{"compound": "NTi", "space_group": "I4/mmm, No. 139", "system": "at 10 GPa", "experiment": "NTi (Fm-3m) at ambient pressure: volume = 9.49 Å³/atom (diffraction)", "method": "GGA-PBEsol", "atomic volume [Å³/atom]": 9}
{"compound": "AlB7N8", "space_group": "Cm, No. 8", "system": "(001) in-plane biaxial strain of +1%", "method": "GGA-PBE", "atomic volume [Å³/atom]": 7}